The (100) facet of tetragonal Ni8Sb in I4/mmm, no. 139 (11.3 Å slab) was studied in DFT (r2SCAN), where its magnetization M equals 0.4 μB per atom.

monoclinic Sn2SSe2Te in C2/m, no. 12 was studied in DFT (r2SCAN), where its calculated energy of the lowest unoccupied state relative to the highest occupied state equals 0.135 eV.

The Pb(Sn) defect in tetragonal AgSn2 in I4/mmm, no. 139 (1 in every 18 substituted) was studied in BEEF-vdW (remark: doubtful: it includes the strain energy of another functional's geometry), where its substitutional energy equals 0.0 eV.

Within hybrid DFT (HSE06), B35 FeGe is found to have an average DOS within approximately ±0.4 eV of the Fermi level of 0.308 states/eV per atom, a DOS spin polarization near EF of 4.40 % and a largest single-site spin moment (m_max) of 2.540 μ_B. As measured, it has an ordered moment of 1.6 μB (single crystal, for Fe, 4.2 K, single-crystal neutron diffraction).

Within DFT (r2SCAN), a neutral Mg vacancy (12-fold site) in BaMg2 in P63/mmc (36-atom cell) is found to have a mean outward relaxation of the nearest neighbours around the defect of 0.023 angstrom and a maximum displacement of a host atom from its unrelaxed position of 0.141 angstrom.

monoclinic Sc3MoN4 in P2/c, no. 13 was studied in DFT (PBEsol), where its average DOS within approximately ±0.4 eV of the Fermi level equals 0.206 states/eV per atom, its VRH shear modulus G equals 171.8 GPa, its VRH-averaged elastic modulus E equals 419.2 GPa, its Poisson's ratio (Voigt–Reuss–Hill average) equals 0.220, its longitudinal wave velocity of the polycrystalline aggregate equals 9.222 km s⁻¹ and its transverse sound velocity vt of the polycrystalline aggregate equals 5.524 km s⁻¹.

The Cd(Al) defect in cubic Pt3Al (1 in every 8 substituted) was studied in DFT (r2SCAN), where its a-axis lattice constant equals 3.904 angstrom, its doped-site bond distance d_avg, averaged over the 12 nearest neighbours equals 2.818 angstrom and its ΔV_atom/V_atom equals 1.163 %.

The (110) facet of cubic MgRhPdZn in F-43m, no. 216 (8.6 Å slab) was studied in hybrid DFT (HSE06) (remark: doubtful), where its average DOS within approximately ±0.2 eV of the Fermi level equals 0.192 states/eV per atom.

Within DFT (LDA), trigonal AgTlGeF6 in P312, no. 149 (remark: doubtful: it includes the strain energy of another functional's geometry) is found to have a formation energy from the elements of -2.1 eV per atom.

Within DFT (PBEsol), tetragonal Sc3MnNi2 in P4/mmm, no. 123 is found to have a magnetization M of 0.3 μB per atom.

Within hybrid DFT (HSE06), the (010) facet of orthorhombic CuGe2As3 in Imm2, no. 44 (17.7 Å slab) (remark: doubtful: it includes the strain energy of another functional's geometry) is found to have a surface energy of 0.7 J/m².

Within HISS, the (100) facet of tetragonal Hf2Si in I4/mcm, no. 140 (9.8 Å slab) is found to have an average DOS within approximately ±0.2 eV of the Fermi level of 0.468 states/eV per atom.

Within DFT (PBEsol), the (100) facet of tetragonal Mn4Co3Ni in I4/mmm, no. 139 (6.0 Å slab) is found to have a calculated VBM–CBM gap of 0.0 eV.

The (110) surface of TiGeO4 in C2/m (10.5 Å film) was studied in DFT (PBEsol), where its IP equals 7.5 eV.

Within r2SCAN+rVV10, the Ni(Au) defect in trigonal Y3AuZn2 in P-3m1, no. 164 (1 in every 6 substituted) is found to have a substitutional energy of 1.3 eV.

Within PET-MAD-S 1.6+D3(BJ) (machine-learned potential), a two-dimensional structure of rhombohedral In7GaSe8 in R3m, no. 160 (1L nanosheet) is found to have a cleavage energy Ecl of 0.3 J/m².

Within HISS+SOC, the (100) facet of tetragonal HfAuAg in P4/nmm, no. 129 (8.6 Å slab) is found to have an average DOS within approximately ±0.2 eV of the Fermi level of 0.462 states/eV per atom.

The (10-10) facet of hexagonal LaC8 in P6/mmm, no. 191 (8.6 Å slab) was studied in r2SCAN+SOC, where its average DOS within approximately ±0.2 eV of the Fermi level equals 0.240 states/eV per atom.

C substituting for Ge (site 1 of 3) in Ge3Si in Pmma (1 in 24) was studied in hybrid DFT (HSE06), where its calculated largest eigenvalue gap in the neighborhood of the Fermi level equals 0.524 eV and its calculated energy of the lowest unoccupied state relative to the highest occupied state equals 0.524 eV.

Within DFT (r2SCAN), the (10-10) surface of UPtAl in P-62m (17.8 Å film) (remark: doubtful: it includes the strain energy of another functional's geometry) is found to have a surface energy of 1.6 J/m².

monoclinic Ru8Si9Ge3 in C2, no. 5 was studied in PET-MAD-S 1.6 (machine-learned potential), where its volume per atom equals 14 A^3/atom.

The Va(Zn)^{×} defect (next to 6 Ga and 4 Zn) in monoclinic LaZn5Ga7 in C2, no. 5 (26-atom supercell) was studied in DFT (PBEsol), where its average DOS within approximately ±0.4 eV of the Fermi level equals 0.357 states/eV per atom.

La5YAg4 in P4/mmm was studied in r2SCAN+rVV10+SOC (remark: doubtful: it includes the strain energy of another functional's geometry), where its formation energy from the elements equals -0.2 eV per atom.

Within DFT (PBEsol), the (110) facet of tetragonal Ta3Pt4 in I4/mmm, no. 139 (11.9 Å slab) is found to have a surface energy of 2.1 J/m².

In substituting for Mg in MgLaCuGa in F-43m (1 in 8) was studied in DFT (LDA) (remark: doubtful: it includes the strain energy of another functional's geometry), where its substitutional energy equals -0.2 eV.

Within hybrid DFT (HSE06), the Ti(Nb) defect in tetragonal TaNb2Mo3 in P4/mmm, no. 123 (1 in every 8 substituted) is found to have an average DOS within approximately ±0.4 eV of the Fermi level of 0.706 states/eV per atom.

The Na(Sr) defect in monoclinic SrZnF5 in C2/c, no. 15 (1 in every 4 substituted) was studied in hybrid DFT (HSE06) (remark: doubtful: it includes the strain energy of another functional's geometry), where its substitutional energy equals 7.8 eV.

Within HSEsol, the (11-20) facet of trigonal Rb2NaIrCl6 in P-3m1, no. 164 (14.0 Å slab) is found to have a calculated minimum direct band gap of 3.378 eV.

Within hybrid DFT (HSE06), tetragonal Ti2TaNbAl12 in P4/mmm, no. 123 is found to have a formation energy from the elements of -0.4 eV per atom.

Within r2SCAN+SOC, the Sn(Cu) defect in cubic Pt7Cu in Fm-3m, no. 225 (1 in every 4 substituted) (remark: doubtful) is found to have a substitutional energy of -0.8 eV.

The (11-20) facet of hexagonal W3MoC4 in P-6m2, no. 187 (5.8 Å slab) was studied in PET-OMAD-S (machine-learned potential), where its surface energy equals 3.8 J/m².

The (001) surface of Ag8Sn in I4/mmm (4.1 Å film) was studied in HISS (remark: doubtful), where its average DOS within approximately ±0.2 eV of the Fermi level equals 0.302 states/eV per atom.